Simulation summary

compound & symmetry & system & method & remark & theoretical minimum direct energy gap [eV] & experimental value \\
\hline
rock salt lithium chloride & Fm-3m & -2% biaxial strain in the (001) plane & HSE06@PBE & - & 7.881 & unstrained LiCl (NaCl structure, Fm-3m): band gap = 9.5 eV (approximate value) \\
LiTaN$_{2}$ & R-3m & - & LDA+U & - & 1.788 & - \\
MoSSe & Cm & - & vdW-DF2 & - & 1.256 & - \\
ordered Cd$_{0.25}$Zn$_{0.75}$S & P3m1 & - & PBE & - & 1.644 & Cd0.25Zn0.75S (alloy, P63mc): band gap = 3.2 eV (film, optical absorption) \\
YGa$_{2}$N$_{3}$ & P3m1 & on the lattice of InGa2N3 & HSE06@PBE & - & 2.664 & - \\
Sr2HfZrO6 & P4/mmm & - & HSE03 & - & 5.103 & - \\
SrAl$_{2}$TiO$_{6}$ & I-42m & - & GW (G0W0 from PBE) & - & 3.112 & - \\
ordered Hf$_{0.75}$Zr$_{0.25}$O$_{2}$ & Amm2 & - & LAK & - & 5.126 & - \\
Mg5ZnO6 & C2/m & - & HSE06@PBE & - & 5.477 & - \\
antifluorite lithium oxide & - & at 4.5 GPa & GW (G0W0 from PBEsol) & - & 8.335 & - \\
Ga3BAs4 & P-43m & - & RPBE & - & 0.484 & - \\
tetragonal PbTiO3 & P4mm & -1.5% biaxial strain in the (110) plane & PBEsol & doubtful & 2.044 & - \\
K$_{2}$TaNbO$_{6}$ & Fm-3m & - & RPBE & - & 1.772 & - \\
Li$_{2}$N$_{2}$S$_{3}$O$_{3}$ & C2 & -1% uniaxial strain along [100] & r2SCAN0+D4 & - & 2.662 & - \\
In$_{3}$Ga$_{2}$Al$_{3}$P$_{8}$ & Cm & -1.5% biaxial strain in the (001) plane & PBE0@PBE & - & 2.767 & - \\
Ge$_{4}$S$_{2}$SeTe & Pm & +1% uniaxial strain along [100] & r2SCAN & - & 0.936 & - \\